Simulation summary

According to DFT-r2SCAN, hexagonal Ru1 Sb2 Zr6 [No. 189] has an electrical resistivity due to phonon scattering at 300 K in the direction of highest conductivity, calculated with r²SCAN of 61.17 μΩ-cm, a resistivity anisotropy ρ_max/ρ_min (r2SCAN) of 4.06, a Ziman resistivity ρe-ph at T = 77 K (r²SCAN) of 23.70 μΩ-cm, a r2SCAN phonon-limited TCR at 300 K of 0.349 % per K, a Drude relaxation time at 300 K (r2SCAN) of 4.5 fs and an unscreened plasma frequency ωp from the r²SCAN functional of 2.99 eV.
At the DFT-r2SCAN level, monoclinic Ag1 Rh1 S2 [No. 12] shows a formation energy from the elements of -0.45 eV/atom.
At the phonons alone in PBEsol, at 300 K level, BaPd2As2 [P4/mmm] shows an electron λ_mfp(300 K) of 6.1 nm.
According to DFT-r2SCAN, tetragonal As2 Be1 Si2 [No. 119] has a V/N of 19.2 Å^3/atom.
At the DFT-PBEsol level, LiGe [P4/mmm] (compare: structure) shows a PBEsol band gap of 0.00 eV.
According to r²SCAN, for the best-conducting or the mean polarisation, hexagonal Ga1 Li1 Mg1 [No. 189] has a first plasmon energy Ep (best-conducting or mean polarisation) of 12.52 eV.
At the DFT-r2SCAN level, tetragonal Be2 C2 Sc1 [No. 139] shows a magnetic moment of 0.00 μB per atom.
According to r²SCAN+rVV10, hexagonal As2 Ca1 In2 [No. 194] has a formation energy from the elements of -0.77 eV/atom.
According to DFT (LDA), monoclinic Be2 F3 O3 V1 [No. 5] has a formation energy from the elements of -3.04 eV/atom.
According to DFT-r2SCAN, tetragonal Ge1 Lu1 Zr1 [No. 129] has a V/N of 22.1 Å^3/atom.
At the DFT-r2SCAN level, TlTaO3 [Pm-3m] shows a density of 10.88 g/cc, a formation energy with respect to competing phases of 98 meV atom⁻¹ and an energy of cohesion of 6.09 eV/atom.
According to DFT-r2SCAN, thiogallate-type cadmium thioaluminate has a static dielectric constant ε0 of 7.6.
At the DFT-r2SCAN level, NaOH [R3m] shows a density of 1.95 g/cc and a formation energy with respect to competing phases of 42 meV atom⁻¹. Experiment gives NaOH (Cmcm) a density of 2.03 g/cm³.
At the DFT-r2SCAN level, tetragonal B1 Ba1 N2 Na1 [No. 129] shows a V/N of 17.5 Å^3/atom.
At the DFT-PBE level, tetragonal Ba2 Li1 Pb2 Y1 [No. 115] shows a V/N of 36.2 Å^3/atom.
At the DFT-PBEsol level, Li2Th(CN2)3 [R32] shows a formation energy from the elements of -0.65 eV/atom.
According to r²SCAN+D4, rhombohedral Br1 Cl1 N2 [No. 160] has a density of 2.04 g/cc and a formation energy with respect to competing phases of 54 meV atom⁻¹.
At the DFT-r2SCAN level, orthorhombic B2 Os1 Pr1 Re1 [No. 43] shows a formation energy from the elements of -0.35 eV/atom.
At the r²SCAN+rVV10 level, antifluorite lithium telluride [No. 225] shows a V/N of 22.7 Å^3/atom. In the lab, it shows a volume of 22.93 Å³/atom (diffraction).
At the DFT-r2SCAN level, Y3In5 [Cmcm] shows a charge-current spin polarization Pj (majority spin positive) of 0.0 %, a smallest principal plasma frequency of 2.70 eV, a free-carrier plasma frequency along the direction where it is highest of 3.39 eV, a ρλ figure of merit of 24.9 10⁻¹⁶ Ω m², a resistivity times electron mean free path along the axis where the product is smallest of 21.7 10⁻¹⁶ Ω m² and a ρλ along the worst axis of 30.5 10⁻¹⁶ Ω m².
At the r²SCAN+rVV10 level, triclinic Br3 Cl1 Li2 O4 [No. 1] shows a static dielectric constant ε0 of 7.4.
According to DFT-HSE06, palmierite-type strontium orthovanadate has a calculated bandgap of 5.29 eV. Experiment gives it an optical gap of 3.75 eV (powder, diffuse reflectance edge).
According to DFT-r2SCAN, MoAlB MAB phase [Cmcm] has a V/N of 11.6 Å^3/atom. Measurements on it find a volume of 11.61 Å³/atom (diffraction).
At the DFT-r2SCAN level, PdAu [R-3m] shows a density of 15.56 g/cc, a formation energy with respect to competing phases of 37 meV atom⁻¹, an energy of cohesion of 3.84 eV/atom and an electronic density of states at the Fermi level N(EF) of 0.57 per eV per atom.
According to anisotropic Eliashberg theory in r²SCAN, tetragonal Co1 Cu1 Nb4 [No. 124] has an anisotropic Eliashberg Tc (r2SCAN) of 9.3 K.
According to r²SCAN+D4, orthorhombic LiI·H2O [No. 51] has an electron DOS mass of 0.54 m_e, a minimum CB to CB+1 separation ΔE_min around the CBM of 0.04 eV, a m*e along the lightest axis of 0.36 m_e, a maximum directional electron effective mass of 0.62 m_e, an interband spacing to the next-higher band at the electron band edge of 0.04 eV and a valence-band DOS effective mass of 2.64 m_e.
At the DFT-HSE06 level, rhombohedral Al1 O6 Pb2 Sb1 [No. 160] shows a magnetic moment of 0.00 μB per atom.
According to DFT-r2SCAN, monoclinic sodium trioxovanadate(V) (NaVO3) [No. 11] has a V/N of 14.4 Å^3/atom. When NaVO3 (Cc) is measured, the volume is 13.74 Å³/atom (diffraction).
According to DFT-PBEsol, Au2Ga2Te [I4/mmm] has a formation energy from the elements of -0.09 eV/atom.
According to DFT-HSE06, tetragonal Be2 Ge1 O4 [No. 122] has a calculated bandgap of 6.02 eV.
According to r²SCAN+D4, As2SO6 [C2] has a density of 3.63 g/cc and a formation energy with respect to competing phases of 25 meV atom⁻¹.
According to r²SCAN+rVV10, tetragonal caesium borohydride (CsBH4) [No. 137] has a formation energy from the elements of -0.47 eV/atom. When CsBH4 (Fm-3m) is measured, the formation enthalpy is -264 kJ/mol (298 K).